Within PBEsol, cubic perovskite AgMgF3 (Pm-3m, no. 221) (in the NaMgF3 lattice) is found to have a Poisson's ratio (Hill average) of 0.308, a longitudinal speed of sound in a polycrystal of 5.238 km/s, a transverse speed of sound in a polycrystal of 2.759 km/s and an elastic Debye temperature of 401.6 K.
Within LDA, w-AlN is found to have a Poisson's ratio (Hill average) of 0.255, a Vickers hardness (empirical estimate) of 18.69 GPa, a longitudinal speed of sound in a polycrystal of 10.65 km/s, a transverse speed of sound in a polycrystal of 6.112 km/s and an elastic Debye temperature of 929.8 K. When it is measured, the Poisson's ratio is 0.237 (isotropic average of measured elastic constants), the Knoop hardness is 12 GPa (295 K), the longitudinal speed of sound is 10.73 km/s (ceramic, sample density 3.254 g/cm3), the transverse speed of sound is 6333 m/s (wurtzite) and the Debye temperature is 1150 K (298 K).
Within AM05, L12 ScGa3 (Pm-3m, no. 221) is found to have a Poisson's ratio (Hill average) of 0.263, a longitudinal speed of sound in a polycrystal of 4.789 km/s, a transverse speed of sound in a polycrystal of 2.716 km/s and an elastic Debye temperature of 352.6 K.
Within PBE, cubic PbCl2 (Fm-3m, no. 225) is found to have a Poisson's ratio (Hill average) of 0.365, a longitudinal speed of sound in a polycrystal of 3.155 km/s, a transverse speed of sound in a polycrystal of 1.455 km/s and an elastic Debye temperature of 158.3 K. When PbCl2 (orthorhombic, Pnma) is measured, the Poisson's ratio is 0.342 (298 K, Hill average of single-crystal constants, Brillouin scattering elastic constants), the longitudinal speed of sound is 2.698 km/s (single crystal, 298 K, isotropic Hill average from single-crystal elastic constants, Brillouin scattering), the transverse speed of sound is 1.323 km/s (298 K, isotropic Hill average from single-crystal constants, Brillouin scattering elastic constants) and the Debye temperature is 148.7 K (298 K, from elastic constants, from Hill average velocities, Brillouin scattering elastic constants).
antifluorite Rb2Te (Fm-3m) was studied in PBE, where its Poisson's ratio (Hill average) equals 0.293, its longitudinal speed of sound in a polycrystal equals 2.456 km/s, its transverse speed of sound in a polycrystal equals 1.330 km/s and its elastic Debye temperature equals 117.6 K.
Within WC, cubic MgTiO3 (Pm-3m, no. 221) is found to have a Poisson's ratio (Hill average) of 0.296, a longitudinal speed of sound in a polycrystal of 9.361 km/s, a transverse speed of sound in a polycrystal of 5.035 km/s and an elastic Debye temperature of 751.5 K. Measurements on MgTiO3 (R-3) find a Debye temperature of 687 K (from elastic constants, from the density and sound velocities measured by Liebermann). Measurements on MgTiO3 (ilmenite structure, R-3) find a longitudinal speed of sound of 8.38 km/s (polycrystal) and a transverse speed of sound of 4.49 km/s (polycrystal).
orthorhombic W2IrAg (Pmm2, no. 25) was studied in PBE, where its Poisson's ratio (Hill average) equals 0.307, its longitudinal speed of sound in a polycrystal equals 4.891 km/s, its transverse speed of sound in a polycrystal equals 2.581 km/s and its elastic Debye temperature equals 343.2 K.
rock salt HfC (Fm-3m, no. 225) was studied in LDA, where its Poisson's ratio (Hill average) equals 0.201, its longitudinal speed of sound in a polycrystal equals 6.396 km/s, its transverse speed of sound in a polycrystal equals 3.913 km/s and its elastic Debye temperature equals 562.2 K. In the lab, it shows a Poisson's ratio of 0.17 (298 K, approximate value) and a Debye temperature of 461 K (NaCl type, 298 K, diffraction, X-ray Debye-Waller factors).